## Si2Se (Cmcm)
r²SCAN+rVV10 results
formation enthalpy: -0.20 eV per atom

## CaNpBr6 (C2/m)
r²SCAN+rVV10 results
formation enthalpy: -1.86 eV per atom

## Mg0.75Sc0.25Ni2Sn (Fm-3m), random substitutional alloy
r²SCAN results
formation enthalpy: -0.30 eV per atom

## AgAl0.367Ga0.633O2 (R-3m), random substitutional alloy
r²SCAN results
formation enthalpy: -1.70 eV per atom

## Bi4GeTe7 (P-3m1)
r²SCAN+rVV10 results
formation enthalpy: -0.23 eV per atom
measured: formation enthalpy = -191 kJ/mol (quantitative DTA)

## Mg0.25Zn0.75Al2O4 (Fd-3m), random substitutional alloy
r²SCAN results
formation enthalpy: -2.99 eV per atom

## NbSiTe (P4/nmm)
r²SCAN+rVV10 results
formation enthalpy: -0.56 eV per atom

## V0.067Be0.933Te (F-43m), random substitutional alloy
r²SCAN results
formation enthalpy: -0.43 eV per atom

## Fe2KRbP2 (P4mm)
r²SCAN+rVV10 results
formation enthalpy: -0.43 eV per atom

## GdGa0.625Al0.375O3 (Pnma), random substitutional alloy
r²SCAN results
formation enthalpy: -3.17 eV per atom

## In3Sc3WO12 (R-3), random substitutional alloy
r²SCAN results
formation enthalpy: -2.73 eV per atom

## tungsten diarsenide (WAs2) (C2/m)
r²SCAN results
formation enthalpy: -0.07 eV per atom

## PtCuF6 (P-1)
r²SCAN results
formation enthalpy: -1.66 eV per atom

## Ti8GaN4 (I4/m)
r²SCAN results
formation enthalpy: -1.38 eV per atom

## Zr2InN0.25C0.75 (P63/mmc), random alloy
r²SCAN results
formation enthalpy: -0.94 eV per atom

## rhombohedral CuLaO3
r²SCAN results
formation enthalpy: -2.27 eV per atom